DFT results

Formula, Symmetry, Case, Method, Remark, Net moment [μB/atom], expt.
copper(II) gallate, Fd-3m, in the MnGa2O4 lattice, revPBE, -, 0.00, -
molybdenum iron boride, P4/mbm, -1% uniaxial deformation along [100], SCAN, -, 0.45, -
NaV3S2O14, R32, -, DFT (r2SCAN), -, 0.00, -
CoRuGeSi, Pm, -, WC, -, 0.14, -
TiMn3O6, R3, -, vdW-DF-cx, -, 0.30, -
Sc6Fe16Ge7, Fm-3m, -, DFT-PBE, -, 0.25, -
MgCdCr4Se8, F-43m, "AFM, alternating (001) planes", DFT-PBEsol, -, 0.00, -
V2S3Se, -, "sheet, +4% biaxial strain in its plane", DFT (r2SCAN), -, 0.33, -
gadolinium oxybromide, P4/nmm, -, DFT-PBEsol, -, 2.33, -
HfTi2VSe8, P2/m, -, r2SCAN+rVV10, -, 0.09, -
NaNdS2, R-3m, "(0001) biaxial strain, ε = -1%", DFT-PBE, -, 0.75, -
SRO, I4/mcm, "+2.4% biaxial strain parallel to (001), zero out-of-plane strain", DFT-PBE, -, 0.39, "unstrained SrRuO3 (orthorhombic perovskite, Pnma): saturation moment per atom = 0.32 μB (single crystal, magnetization)"
AgCoGaF6, P321, -, DFT (r2SCAN), -, 0.33, -
triclinic nickel metavanadate, -, +2% uniaxial deformation along [001], BLYP, -, 0.22, -
BiFeO3, R3c, -1.5% biaxial strain in the (0001) plane, PBE+U, not the ground state, 1.00, "BiFeO3 (perovskite): saturation moment per atom = 0.01 μB (in a saturating field, 5 K, weak ferromagnetism of canted antiferromagnet, epitaxial film, SQUID magnetometry)"
TiFeSb, F-43m, -, DFT-PBE, doubtful, 0.32, -